Calculated properties

Q: What does vdW-DF3-opt2 give for Cu2HgGeSe2Te2 (Fmm2) (-1.6% biaxial strain in the (010) plane)?
A: The mean density of states in a window of roughly ±0.2 eV centred on E_F is 0.085 states/eV per atom.

Q: What does PET-OMat-S (machine-learned potential) give for TiSn3S7Se (R3m)?
A: The atomic volume is 23.9 Å³ per atom.

Q: What does SCAN+rVV10 give for Li2BaSe2 (I4/mmm) (remark: doubtful)?
A: The electron band mass is 0.49 m_0.

Experiment gives CsH (Fm-3m) a band gap of 4.4 eV (at zero pressure).
Task: estimate the HSE06 result for cesium hydride (CsH) (P6_3/mmc).
Answer: theoretical lowest direct bandgap 3.080 eV

Q: What does GGA-PBEsol give for Sn3Ge8Pb (P3m1) (-1.5% biaxial strain in the (11-20) plane)?
A: The atomic volume is 26.6 Å³ per atom.

Task: estimate the SevenNet-l3i5 (machine-learned potential) result for VFe4AlSi2 (R-3m) (-0.75% biaxial strain in the (10-10) plane).
Answer: E(ε) − E(0) 1.370 meV atom⁻¹ and mean in-plane stress σ_∥ (positive = tensile) -2.642 GPa

Q: What does MACE-MPA-0 (machine-learned potential) give for GaBr2I (P6_3/mmc) (remark: doubtful: it relaxed to a cell whose proportions differ from the given one's by over 8%)?
A: The elastic constant C11 is 14.79 GPa, the elastic constant C12 is 10.22 GPa, the elastic constant C13 is 13.58 GPa, the elastic constant C33 is 29.28 GPa and the elastic constant C44 is -0.13 GPa.

Q: What does r²SCAN give for TaRuNiCu (I-4m2)?
A: The phonon-induced electrical resistivity parallel to the basal plane at 300 K is 23.57 μΩ-cm, the c-axis ρ_e-ph at 300 K is 11.71 μΩ-cm, the EPC constant λ is 0.359 and the conduction-electron mean free path at 300 K is 6.601 nm.

Q: What does HSE06 give for CaAl2C2 (P-3m1) (at 2 GPa)?
A: The theoretical bandgap is 1.62 eV.

Task: estimate the TASK result for Sr2SF2 (P-3m1).
Answer: theoretical lowest direct bandgap 5.932 eV

Q: What does r2SCAN+D3(BJ) give for ScZnGaO4 (Imma)?
A: The theoretical bandgap is 3.40 eV.

As measured, unstrained BN (cubic, F-43m) has a band gap of 6.5 eV (300 K).
Q: What does GGA-PBEsol give for BN (F-43m) (+3% shear strain between [110] and [001])?
A: The theoretical bandgap is 4.18 eV.

Q: What does PET-OMat-S (machine-learned potential) give for Sc8Si5C (I-4)?
A: The formation energy is -0.61 eV per atom.

Q: What does HSE06 give for Ta2Mo (Cmcm)?
A: The theoretical bandgap is 0.00 eV.

Task: estimate the PET-MAD-S 1.6 (machine-learned potential) result for VMo2N3 (R32) (remark: without LO-TO splitting).
Answer: top zone-centre optical mode 551 cm⁻¹

Q: What does optB88-vdW give for MgCd2ZnSe4 (Pm)?
A: The reciprocal of the direction-averaged inverse hole effective mass is 0.271 m_0.

Task: estimate the optPBE-vdW result for Ti2ZrS3Se3 (P3m1) (at 2 GPa).
Answer: mean density of states in a window of roughly ±0.2 eV centred on E_F 0.234 states/eV per atom

Task: estimate the PET-MAD-S 1.6 (machine-learned potential) result for Ac4AsPH4Br2 (C2/m).
Answer: atomic volume 22.7 Å³ per atom

In experiments on AuBe (P213), the volume is 12.71 Å³/atom (diffraction).
Task: estimate the LDA result for AuBe (P213).
Answer: atomic volume 12.3 Å³ per atom

Q: What does GGA-PBEsol give for Ca3NSb (P6_3/mmc)?
A: The lowest q = 0 optical phonon frequency ν_opt (minus sign if imaginary) is 62.14 cm⁻¹.

Q: What does r²SCAN give for BaLaCu4 (P6/mmm) (on the lattice of BaLaZn4)?
A: The mean distance to the closest neighbouring atom is 2.947 Å and the mean distance d_avg of the 7 nearest atoms from the Cu site is 2.903 Å.

Task: estimate the GW (G0W0 from HSE06) result for LaPtAsO6 (P312) (on the lattice of LaPtSbO6).
Answer: theoretical bandgap 4.56 eV

Q: What does GGA-PBEsol give for Sr8Pt2PdAu (P-1)?
A: The calculated density is 5.040 g/cm³, the mean distance to the closest neighbouring atom is 2.969 Å, the a is 8.231 Å, the lattice constant b is 8.235 Å, the length of lattice vector c is 8.705 Å and the average distance from Pd to its 6 nearest neighbors is 2.999 Å.

Task: estimate the r2SCAN+SOC result for Ta3Mo3Sb2 (R32).
Answer: formation energy -0.10 eV per atom